| formula | symmetry | case | functional | remark | result | experiment |
|---|---|---|---|---|---|---|
| LaBiAl2O6 (lanthanum bismuth aluminum oxide) | P4/mmm | - | PBE | - | theoretical Eg 3.15 eV | - |
| Hf2WTiO8 | C2/m | +1.6% biaxial strain in the (010) plane, other dimensions held | PBEsol | - | theoretical Eg 0.00 eV | - |
| WSSe | - | two-dimensional structure | HSE06 | doubtful | ionisation energy 6.18 eV | - |
| perovskite KMgF3 | Pm-3m | - | r2SCAN+D3(BJ)-ATM | - | theoretical Eg 8.38 eV | - |
| Al2PAs | P3m1 | - | HSE06@PBE | - | theoretical smallest direct gap 2.923 eV | - |
| NaLi3H8N4 | C2 | pressurized to 1.5 GPa | PBE | - | mean atomic volume 8.6 Å³/atom | - |
| half-Heusler TiPtGe | - | - | rSCAN | - | Poisson's ratio νH in the Hill approximation 0.308; longitudinal sound speed in the polycrystalline material 5.220 km/s; vt (polycrystal) 2.748 km/s; elastic Debye temperature θD 352.1 K | - |
| VGe3 (vanadium germanide) | Pm-3n | -0.75% [111] uniaxial strain | PBE | - | net magnetization 0.39 μB/atom | - |
| intermetallic Nb6PtAu | Pm-3 | - | r2SCAN | - | lattice parameter along the a axis 5.191 angstrom; volumetric mass density 11.27 g/cm3; average nearest-neighbour interatomic distance 2.639 angstrom; shortest Pt–X distance (X in the first shell) 2.892 angstrom; largest Pt–ligand distance in the first coordination shell 2.892 angstrom | - |
| Zr3Si3N8 | R3 | - | revTPSS | - | directional harmonic mean hole mass ⟨1/mh*⟩⁻¹ 1.821 m₀ | - |
| Pb6OTe5 | C2/m | -2.4% biaxial strain in the (001) plane | PBE | - | largest O–ligand distance in the first coordination shell 2.359 angstrom; out-of-plane strain normal to (001) 1.441 % | - |
| InBiSb4Se6Te3 | - | two-dimensional structure | PBE | - | directional harmonic mean hole mass ⟨1/mh*⟩⁻¹ 0.547 m₀ | - |
| vanadium(IV) oxide | - | two-dimensional structure | PBEsol | without LO-TO splitting | top zone-centre optical mode 734 cm-1 | - |
| HfZrNb2N4 (hafnium zirconium niobium nitride) | P2/m | under biaxial strain of -1.6% in the (001) plane | PBEsol | - | near-Fermi-level density of states (DOS, window half-width ≈ 0.2 eV) 0.345 states/eV per atom; energy relative to the unstrained structure 8.602 meV atom⁻¹; mean biaxial stress (tension positive) -7.732 GPa | - |
| PtSe (platinum selenide) | Fm-3m | - | PBEsol | - | near-Fermi-level density of states (DOS, window half-width ≈ 0.2 eV) 0.505 states/eV per atom; mean carrier speed at the Fermi energy 10.84 10⁵ m/s; energy relative to the P42/m phase 240.3 meV atom⁻¹ | - |
| WV3SeTe7 | Pm | under biaxial strain of -1% in the (001) plane | rev-vdW-DF2 | - | mean atomic volume 23.6 Å³/atom | - |
| intermetallic NiAu | P-6m2 | - | LAK | - | net magnetization 0.33 μB/atom | - |
| indium orthophosphate | Pnma | -1.2% [010] uniaxial strain | PBE0@PBE | - | theoretical smallest direct gap 5.877 eV | - |
| Sr2BiTaO6 (strontium bismuth tantalum oxide) | Pmm2 | - | r2SCAN+rVV10 | doubtful | directional harmonic mean hole mass ⟨1/mh*⟩⁻¹ 1.135 m₀ | - |
| periclase (magnesium monoxide) | - | under biaxial strain of +4.5% in the (111) plane | rigid-ion Morse (force field) | - | mean atomic volume 10.1 Å³/atom | unstrained MgO (Fm-3m): volume 9.28 Å³/atom (77 K, diffraction) |
| BiAlO3 (bismuth aluminum oxide) | R32 | - | GLLB-SC | - | electron effective mass 0.67 m₀ | - |
| YGaAl2N4 (yttrium gallium aluminum nitride) | P-42m | - | PBEsol | without LO-TO splitting | top zone-centre optical mode 694 cm-1 | - |
| ZrO2 | P42/nmc | - | GW (G₀W₀@LDA) | - | theoretical smallest direct gap 5.904 eV | ZrO2 (tetragonal, P42/nmc): smallest direct gap 5.87 eV (film, nanostructure, 5 nm layers in Al2O3 nanolaminate, Al2O3 absorption subtracted, optical transmission and reflection) |
| Ga3AlO6 (gallium aluminum oxide) | Cm | -1.5% (010) biaxial strain, out-of-plane dimension fixed | HSE06@PBE | - | theoretical Eg 4.74 eV | Al0.5Ga1.5O3 (alloy, monoclinic beta, C2/m): band gap 5.15 eV (film, XPS energy loss onset) |
| Be2Zn3S3Se2 | R3m | - | MACE-MPA-0+D3(BJ) (machine-learned potential) | - | stiffness matrix element C44 29.14 GPa | - |
| HfTaO4 (hafnium tantalum oxide) | P2_1/c | - | PBE | - | mean atomic volume 12.4 Å³/atom | - |
| intermetallic TaNbW2 | C2/m | C2/m ordering, 44% unlike pairs | PBE | - | enthalpy of formation -0.06 eV atom⁻¹ | - |
| KNaSbNbO6 | F-43m | +3% biaxial strain in the (110) plane, other dimensions held | PBE | - | average nearest-neighbour interatomic distance 2.184 angstrom; shortest O–X distance (X in the first shell) 2.016 angstrom; largest O–ligand distance in the first coordination shell 2.080 angstrom | - |
| Ge3Si5 | P3m1 | -1.5% (0001) biaxial strain, out-of-plane dimension fixed | PBE | - | theoretical Eg 0.40 eV | - |
| LaO | Fm-3m | on the lattice of CeO | r2SCAN | - | incompressibility 209 GPa | - |
| cubic calcium difluoride | - | -1% [001] uniaxial strain | MACE-MPA-0 (machine-learned potential) | without LO-TO splitting | top zone-centre optical mode 299 cm-1 | unstrained CaF2 (fluorite, Fm-3m): highest zone-centre phonon 320 cm⁻¹ (Raman spectroscopy) |
| Sn4PtTe10 (tin platinum telluride) | P-3m1 | pressurized to 6 GPa | LDA | - | near-Fermi-level density of states (DOS, window half-width ≈ 0.4 eV) 0.502 states/eV per atom | - |